Calculated properties

osmium diselenide in Pnnm was studied in DFT (PBEsol), where its lowest zone-centre optic mode frequency (negative when imaginary) equals 108.9 cm⁻¹. CoNiAl2 in Pmn2_1 was studied in DFT (PBEsol), where its ρ equals 5.723 g/cm3, its ⟨dNN⟩ equals 2.404 Å, its cell parameter a equals 2.720 Å, its b equals 6.199 Å, its length of lattice vector c equals 5.905 Å and its average of the 8 shortest interatomic distances from the Al site equals 2.504 Å. Ag2AsO3F in C2/c (-1.5% uniaxial strain along [100]) was studied in SevenNet-0 (machine-learned potential), where its average volume per atom equals 15.2 Å³ per atom. Within DFT (PBE), TlMgLaMoO6 in F-43m is found to have a ΔHf of -2.29 eV per atom. MgHg2PbO4 in Pmmm (at 3 GPa) was studied in PET-MAD-S 1.6 (machine-learned potential), where its average volume per atom equals 13.7 Å³ per atom. Within AM05, Co4HfZrSi4 in Cmmm (+3% uniaxial strain along [010], other dimensions held) is found to have a calculated band gap of 0.00 eV. ordered Ga0.25Al0.75N in P-43m (-2% biaxial strain in the (001) plane) was studied in DFT (PBE), where its average volume per atom equals 10.9 Å³ per atom. CsKCl2 in Cmcm was studied in DFT (r2SCAN), where its electron effective mass m* equals 0.46 m_e. GeSi11 in C2 was studied in PET-OMAD-S (machine-learned potential), where its bulk modulus B equals 86 GPa. PtAl4 in C2/m (at 10 GPa) was studied in DFT (r2SCAN), where its mean density of states in a window of roughly ±0.2 eV centred on EF equals 0.278 states/eV per atom. Al2SeS in P-3m1 was studied in CHGNet 0.3.0+D3(BJ) (machine-learned potential), where its Voigt–Reuss–Hill shear modulus equals 16.79 GPa, its Hill-averaged Young's modulus equals 45.66 GPa, its stiffness matrix element C11 equals 92.73 GPa, its stiffness matrix element C12 equals 54.00 GPa, its stiffness matrix element C13 equals 28.33 GPa and its stiffness matrix element C33 equals 86.51 GPa. Within AM05, TaVCo6 in P-6m2 (remark: doubtful: it includes the strain energy of another functional's geometry) is found to have a ΔHf of -0.23 eV per atom. Within DFT (PBEsol), La2FeAlO6 in R-3 (+0.8% biaxial strain in the (0001) plane) is found to have a cell parameter a of 5.406 Å. CaZrO2S in P4/mmm was studied in DFT (PBE), where its ρ equals 3.685 g/cm3, its ⟨dNN⟩ equals 2.334 Å, its cell parameter a equals 4.102 Å, its length of lattice vector c equals 5.232 Å and its average of the 4 shortest interatomic distances from the Zr site equals 2.051 Å. A 2D sheet of Al2NCl (+3% biaxial strain in its plane) was studied in DFT (PBE), where its ⟨dNN⟩ equals 1.969 Å, its thickness between the outermost atoms equals 5.435 Å, its minimum first-shell coordination distance d_min of N equals 1.836 Å and its d_max from N to its first coordination shell equals 1.864 Å. SnPtCo2O4 in C2/m (+1.6% biaxial strain in the (001) plane) was studied in DFT (PBEsol), where its mean density of states in a window of roughly ±0.2 eV centred on EF equals 0.257 states/eV per atom and its half-trace of the in-plane stress tensor (compression negative) equals 5.682 GPa. Within MACE-MPA-0 (machine-learned potential), Cu2InScO4 in P2/m (remark: without LO-TO splitting) is found to have a top zone-centre optical mode of 620 cm⁻¹. Nb5Cu4Si4 in I4/m was studied in DFT (PBE), where its average volume per atom equals 14.6 Å³ per atom. Measurements on it find a volume of 14.38 Å³/atom (diffraction). ScAlPAs in Cc was studied in DFT (PBEsol), where its electron effective mass m* equals 2.07 m_e. Within DFT (PBEsol), B2 PdCu is found to have a mean Fermi velocity ⟨vF⟩ of 3.064 10⁵ m/s, a Voigt–Reuss–Hill shear modulus of 52.27 GPa, a Hill-averaged Young's modulus of 143.2 GPa, a stiffness matrix element C11 of 206.1 GPa, a stiffness matrix element C12 of 171.4 GPa and a stiffness matrix element C44 of 104.7 GPa. Li2TaNbO6 in R3 was studied in DFT (PBEsol), where its calculated band gap equals 3.51 eV. ordered In0.75Al0.25As in Cm (Cm order with 46% unlike pairs) was studied in PET-OMAD-S (machine-learned potential), where its average volume per atom equals 26.8 Å³ per atom. wurtzite magnesium telluride in P6_3mc (started as Cmc21) was studied in PET-OMat-S+D3(BJ) (machine-learned potential), where its average volume per atom equals 33.0 Å³ per atom. Measurements on MgTe (P63mc) find a volume of 32.42 Å³/atom (diffraction). In2Al4NAs5 in P3m1 was studied in PET-MAD-S 1.6 (machine-learned potential), where its ΔHf equals -0.46 eV per atom.